vdW-DF-cx run on wolframite-type InNbO₄ finished: lattice parameter a = 4.856 Å, cell parameter along the b axis = 5.805 Å, unit cell dimension c = 5.153 Å, lattice angle β = 91.02 degrees [lab value: a = 4.836, b = 5.771, c = 5.144 Å (powder X-ray diffraction, on the paper's own axes)]
optB86b-vdW run on 1T-ZrS₂ finished: formation energy = -1.64 eV atom⁻¹ [lab value: formation enthalpy -135.3 kcal/mol (298 K)]
vdW-DF2 run on half-Heusler TiNiSn finished: isotropic modulus of rigidity = 53.7 GPa, tensile modulus (isotropic) = 137 GPa, isotropic Poisson ratio ν = 0.277, C11 = 174 GPa, C12 = 66.5 GPa, C13 = 66.5 GPa [lab value: shear modulus 67.5 GPa (half-Heusler, isotropic polycrystal, printed as c44, RUS), Young's modulus 171.6 GPa, Poisson's ratio 0.271 (half-Heusler, polycrystal, RUS)]
HSE06+D3 run on corundum-type Ti2O3 [R-3c] finished: cell volume per atom = 10.2 Å³ per atom [lab value: volume 10.44 Å³/atom (diffraction)]